First-principles data

When CuCrO2 (R-3m) is measured, the band gap is 3.2 eV. HSE06 hybrid DFT predicts that 2H delafossite copper(I) chromite has a calculated band gap of 3.37 eV.
r2SCAN meta-GGA predicts that ordered CoAs$_{1.5}$P$_{1.5}$ (R$\bar{3}$) has a calculated band gap of 0.16 eV.
GW (G0W0 from r2SCAN) predicts that NaBS$_2$O$_8$ (P222) has a calculated band gap of 10.01 eV.
HSE06 hybrid DFT predicts that RaCaGe (Pnma) has a calculated band gap of 0.69 eV.
HSE06 hybrid DFT gives W$_3$TeSe$_2$S$_3$ (Cm) a calculated band gap of 1.50 eV.
HSE06 hybrid DFT gives Mg$_4$Co$_2$GeO$_8$ (I4/mmm) a calculated band gap of 4.37 eV.
r2SCAN meta-GGA gives MnPdGa (P6$_3$/mmc) a calculated band gap of 0.00 eV.
r2SCAN+rVV10 predicts that ordered Sn$_{0.5}$Ge$_{0.5}$Te (Cm) has a calculated band gap of 0.50 eV.
HSE06 hybrid DFT predicts that KAlTiO$_4$ (P6$_3$) has a calculated band gap of 6.01 eV.
r2SCAN meta-GGA gives strontium zirconium oxide (SrZrO$_3$) (R$\bar{3}$c) a calculated band gap of 4.25 eV.
HSEsol predicts that LaAcSe$_2$I$_2$ (R$\bar{3}$m) has a calculated band gap of 3.53 eV.
DD-RSH-CAM with spin-orbit coupling gives ZnInGaS$_4$ (R3m) a calculated band gap of 1.17 eV.
HSE06 hybrid DFT predicts that Ga$_2$ZrI$_6$ (R$\bar{3}$) has a calculated band gap of 1.69 eV.
Experimentally, CuS2 (Pa-3) has a band gap of 0 eV (a metal, no gap). HSE06 hybrid DFT predicts that copper disulphide (CuS$_2$) (P$\bar{4}$2$_1$m) has a calculated band gap of 0.00 eV.
HSEsol predicts that Cs$_2$AgCuBr$_6$ (I4/mmm) has a calculated band gap of 0.56 eV.
r2SCAN meta-GGA gives PIN (Pb$_2$InNbO$_6$) (P2$_1$/c) a calculated band gap of 3.16 eV.
r2SCAN+rVV10 gives Rb4BaAs2 (Pnma) a calculated band gap of 0.67 eV.
HSE06 hybrid DFT predicts that Cs$_2$NaAcCl$_6$ (Fm$\bar{3}$m) has a calculated band gap of 6.34 eV.
r2SCAN meta-GGA predicts that KPtHfTe$_3$ (P2$_1$/m) has a calculated band gap of 0.00 eV.
HSE06 hybrid DFT gives TlCr$_5$Te$_8$ (C2/m) a calculated band gap of 0.00 eV.
HSE06 hybrid DFT predicts that Ba$_2$PbUO$_6$ (Fm$\bar{3}$m) has a calculated band gap of 2.58 eV.
HSE06 hybrid DFT predicts that LaLiSe₂ (R3̄m) has a calculated band gap of 2.47 eV.
HSE06 hybrid DFT predicts that caesium perchlorate (CsClO$_4$) (P4/nmm) has a calculated band gap of 7.59 eV.
HSEsol gives ordered ZrI$_{1.25}$Br$_{0.75}$ (Pm) a calculated band gap of 0.64 eV.